- MoAl4 (I4/m), (100) surface, 6.5 Å film: DFT-PBEsol surface energy σ 1.99 J/m²
- ICl (iodine monochloride) (#8), neutral point defect V<sub>Cl</sub> (1-fold site), 32-atom cell, I-rich: MACE-MPA-0+D3(BJ) (machine-learned potential) defect formation enthalpy ΔH<sub>f</sub> -0.02 eV
- Sn2GeSe3 (P3m1), (11-20) surface, 6.2 Å film: HISS electron affinity (EA) 4.01 eV
- Mg4Zr5 (I4/mmm), (100) surface, 9.4 Å film: DFT (LDA) DOS within ~0.2 eV of E<sub>F</sub> 1.236 states/eV per atom
- beta-NOTa (#14), (110) surface plane, 7.0 Å film: DFT-HSE06 computed E<sub>g</sub> (direct) 3.073 eV; vs measured: bulk NOTa (P21/c): smallest direct gap 2.67 eV (powder, optical)
- AgCl<sub>6</sub>PdTl<sub>2</sub> (#225), neutral point defect V<sub>Ag</sub>, 40-atom cell: DFT (LDA) (remark: doubtful) DOS within ~0.4 eV of E<sub>F</sub> 0.207 states/eV per atom
- Pd<sub>2</sub>Si (palladium silicide) (#157), point defect Pt<sub>Pd</sub> (4-fold site), 1 in 18: MS0 (remark: doubtful: it includes the strain energy of another functional's geometry) substitutional energy -0.05 eV
- PdSnSe4 (C2/m), sheet, 1 layer: rVV10 E<sub>f</sub> -0.15 eV/atom
- AlCu<sub>2</sub>InPt<sub>2</sub>Ti<sub>2</sub> (#115): SG4 DOS within ~0.4 eV of E<sub>F</sub> 0.437 states/eV per atom
- CdSSe<sub>2</sub>Zn<sub>2</sub> (#8): DFT-HSE06 cell volume per atom 23.8 Å³ per atom
- CuGe<sub>4</sub>La<sub>2</sub>Pt (#38), (010) surface plane, 10.9 Å film: N12 DOS within ~0.2 eV of E<sub>F</sub> 0.505 states/eV per atom
- CuGaMnS<sub>3</sub> (#1), neutral point defect Cu<sub>Ga</sub>, 36-atom cell: DFT-HSE06 (remark: doubtful: the moment doesn't fit the electron count, so bands are partly filled on this k-mesh) computed widest gap in the density of states around E<sub>F</sub> 1.764 eV, computed E<sub>LUMO</sub> − E<sub>HOMO</sub> 0.000 eV, total spin magnetic moment of the cell 1.5 μB, largest atomic spin magnetic moment 4.368 μB
- Cd5HgS2Se4 (P1): BLYP (remark: doubtful: it includes the strain energy of another functional's geometry) ΔH<sub>mix</sub> relative to Cd<sub>3</sub>SSe<sub>2</sub> (Cc) and Hg<sub>3</sub>SSe<sub>2</sub> (Cc) 2.866 meV/atom
- In<sub>8</sub>Mg<sub>2</sub>Ni (#123), neutral point defect B<sub>i</sub>, 33-atom cell: DFT (LDA) DOS within ~0.4 eV of E<sub>F</sub> 0.423 states/eV per atom
- BiGe<sub>2</sub>ScTe<sub>5</sub> (#160), point defect Al<sub>Ge</sub> (site 1 of 2), 25% Al: r²SCAN+rVV10 DOS within ~0.4 eV of E<sub>F</sub> 0.291 states/eV per atom
- trigonal selenium, point defect Mo<sub>Se</sub>, 1.85% Mo: DFT-HSE06 computed widest gap in the density of states around E<sub>F</sub> 0.942 eV, computed E<sub>LUMO</sub> − E<sub>HOMO</sub> 0.942 eV, total spin magnetic moment of the cell 2 μB, largest atomic spin magnetic moment 1.637 μB; vs measured: undoped Se (P3121): band gap 1.74 eV
- Ge<sub>2</sub>IrMg<sub>4</sub>Pd (#187), neutral point defect V<sub>Pd</sub>, 32-atom cell: vdW-DF3-opt2 DOS within ~0.4 eV of E<sub>F</sub> 0.238 states/eV per atom
- Ba<sub>2</sub>InSbSe<sub>5</sub> (#4), point defect Cl<sub>Se</sub> (next to 1 In and 2 Sb), 1 in 20: DFT-r2SCAN (remark: doubtful: the cells may differ in a second way, such as a distortion that only some of them made, so their differences needn't come from the stated change) substitutional energy -0.43 eV
- InNi<sub>3</sub> (#221), point defect Sb<sub>In</sub>, 1 in 8: optB86b-vdW (remark: doubtful: it includes the strain energy of another functional's geometry) substitutional energy -0.57 eV
- Ag<sub>2</sub>AuS<sub>2</sub> (#139), (101) surface plane, 7.2 Å film: vdW-DF-C09 DOS within ~0.2 eV of E<sub>F</sub> 0.516 states/eV per atom
- In<sub>2</sub>Pd<sub>3</sub>Zn (#123), (110) surface plane, 11.2 Å film: DFT-r2SCAN (remark: doubtful) DOS within ~0.2 eV of E<sub>F</sub> 0.381 states/eV per atom
- CdK<sub>2</sub>P<sub>2</sub>Rb<sub>2</sub> (#160): r²SCAN+D3(BJ) (remark: doubtful: it includes the strain energy of another functional's geometry) E<sub>f</sub> -0.44 eV/atom
- Cl<sub>6</sub>HgK<sub>2</sub>Mn (#2): HISS (remark: not the ground state) largest atomic spin magnetic moment 4.619 μB
- Cs<sub>2</sub>LiSb (#63): rev-vdW-DF2 computed bandgap energy 0.84 eV
- Al<sub>2</sub>FeMn, (110) surface slab, about 8 Å thick: vdW-DF-C09 total magnetic moment per atom 0.93 μB per atom
- Cu<sub>2</sub>IrMg<sub>3</sub> (#164), point defect Ni<sub>Cu</sub> (site 3 of 3), 1 in 12: DFT-r2SCAN DOS within ~0.4 eV of E<sub>F</sub> 0.337 states/eV per atom
- double perovskite La<sub>2</sub>LiO<sub>6</sub>Ru: DFT-PBEsol (remark: not the ground state) largest atomic spin magnetic moment 1.592 μB; vs measured: ordered moment 2.2 μB (for Ru, give or take 0.2, by neutron diffraction)
- ZrNiAuAl (P-3m1): DFT-PBEsol (remark: without LO-TO splitting) highest Γ-point phonon frequency 326 cm⁻¹
- As<sub>2</sub>GeNi<sub>5</sub> (#71), (001) surface plane, 16.8 Å film: PET-OMat-S (machine-learned potential) surface energy σ 1.06 J/m²
- Ca4IrO6 (R-3c), Mo substituting for Ir, 1 in 4: AK13 total spin magnetic moment of the cell 1 μB, largest atomic spin magnetic moment 0.400 μB
- Sr3Ti2RhO9 (P-3m1), V substituting for Ti, 1 in 6: DFT-PBEsol DOS within ~0.4 eV of E<sub>F</sub> 0.261 states/eV per atom, spin polarization around the Fermi energy -23.30 %, total spin magnetic moment of the cell 1.925 μB, largest atomic spin magnetic moment 0.340 μB
- NbZn<sub>5</sub>Zr<sub>4</sub> (#123), (110) surface plane, 4.8 Å film: optB88-vdW work function Φ 4.47 eV